NaFeO2 (space group R-3m), (11-20) surface, 4.3 Å film; DFT-LDA; average nearest-neighbour interatomic distance: 1.945 Å; slab thickness d between the centres of the outermost atoms: 3.444 Å; minimum distance between any two atoms: 1.801 Å
Al3NPAs (space group Imm2), tin on the aluminum site (Sn_{Al}) (site 1 of 3), 1 of 15 replaced; DFT (PBEsol); substitutional energy: 1.67 eV
Sr2TiSnO6(100) surface (space group I4/m), 11.2 Å thick layer; HSEsol; calculated smallest valence-to-conduction band gap at the same k-point: 4.195 eV
TiSe(100) surface (space group Pnma), 6.4 Å thick layer; DFT (PBEsol); DOS within ~0.2 eV of EF: 0.905 states/eV per atom
ordered Hg0.5Zn0.5Se0.5S0.5 (space group P3m1); DFT (PBE); unit cell dimension a: 4.098 Å; unit-cell edge length c: 6.897 Å; ρ: 6.240 g cm⁻³; average nearest-neighbour interatomic distance: 2.486 Å; average distance from S to its 4 nearest neighbors: 2.481 Å
PtPdSi2 (space group Pmc21), (010) surface, 11.9 Å film; DFT (PBE) (remark: doubtful: it includes the strain energy of another functional's geometry); specific surface energy: 1.97 J m⁻²
hcp Ti(0001) surface, 18.3 Å thick layer; DFT (PBEsol); E_vac − EF: 4.52 eV; vs experiment: work function 4.45 eV (hcp, (0001) face)
MgZnO2 (space group Pmn21); HSE06@PBE; calculated band gap: 3.53 eV; vs experiment: Mg0.5Zn0.5O (alloy): band gap 4.5 eV (film, metastable solid solution)
InGaNAs (space group R3m); DFT (r2SCAN) (remark: doubtful); mean magnitude of the group velocity on the Fermi surface: 3.596 10⁵ m/s
ZrV2N3 (space group P-3m1); DFT (PBEsol); volume: 9.5 Å³ per atom
galena (PbS) (space group Fm-3m), (110) surface, 4.2 Å film; DFT (PBE); E_vac − E_VBM: 4.83 eV; vs experiment: PbS (Fm-3m): ionisation energy 5 eV (photoemission threshold)
rutile SnO2 (space group P42/mnm), (110) surface, 13.5 Å film; HSE06@PBE; E_vac − E_VBM: 8.86 eV; vs experiment: SnO2 (P42/mnm): ionisation energy 7.9 eV (valence band maximum relative to vacuum)
beta-quartz BeF2; DFT (PBEsol); volume: 12.3 Å³ per atom; vs experiment: volume 12.43 Å³/atom (diffraction)
Rb2CaZnF6 (space group P4/mmm), neutral rubidium vacancy (V_{Rb}), vs. pure elements, 30 atoms/cell; PBEsol+D3 (remark: doubtful: it includes the strain energy of another functional's geometry); formation enthalpy: 7.17 eV
Li2CN2 (space group I4/mmm), (100) surface, 5.6 Å film; PBE0@PBE; electron affinity: 0.98 eV
Sb4S3Te3 (space group C2/m); PET-MAD-S 1.6+D3(BJ) (machine-learned potential); volume: 28.7 Å³ per atom
Cd2Zn2S3Se (space group Pm), neutral S vacancy (site 3 of 3), 32-atom cell; DFT (r2SCAN); calculated largest gap near EF: 2.199 eV; calculated E_LUMO − E_HOMO: 2.199 eV
TiNbSi2 (space group Immm), arsenic on the silicon site (As_{Si}), 25% As-doped, at a (001) biaxial strain of +0.5% (ordered structure's axes); DFT (PBEsol); unit cell dimension a: 3.554 Å; unit-cell edge length b: 4.497 Å; unit-cell edge length c: 7.480 Å; average of the 12 shortest interatomic distances from the doping site: 2.798 Å; ΔV/V (per-atom volumes): 0.177 %
6H-CdI2 (space group P-3m1), two-dimensional structure, 3-layer slab; HSE06+D3(BJ); calculated smallest valence-to-conduction band gap at the same k-point: 3.363 eV; vs experiment: CdI2 (P63mc): smallest direct gap 3.8 eV (at an unstated temperature, by optical reflectivity, on a single crystal)
CdCl2 (space group P-4m2), sheet, 1 layer; r2SCAN+rVV10 (remark: doubtful); harmonic average of the effective mass of holes over crystal directions: 1.618 mₑ
Al2NP (space group R3m), (11-20) surface, 3.4 Å film; hybrid DFT (HSE06); E_vac − E_VBM: 6.47 eV
perovskite BaZrS3 (space group Pnma); DFT (PBEsol); unit cell dimension a: 7.082 Å; unit-cell edge length b: 9.935 Å; unit-cell edge length c: 6.949 Å; ρ: 4.412 g cm⁻³; average nearest-neighbour interatomic distance: 2.648 Å; minimum distance between any two atoms: 2.523 Å; vs experiment: a = 7.056, b = 9.962, c = 6.996 Å (distorted perovskite (GdFeO3 type), single crystal, 100 K, Pnma setting, single-crystal X-ray diffraction, on the paper's own axes)
MoPt2-type WPt2, neutral tungsten vacancy (V_{W}), 27-atom host supercell, Pt-rich regime; DFT (r2SCAN); formation enthalpy: 1.30 eV
CuInSSe (space group Cc); MACE-MPA-0+D3(BJ) (machine-learned potential); ΔHf: -0.48 eV per atom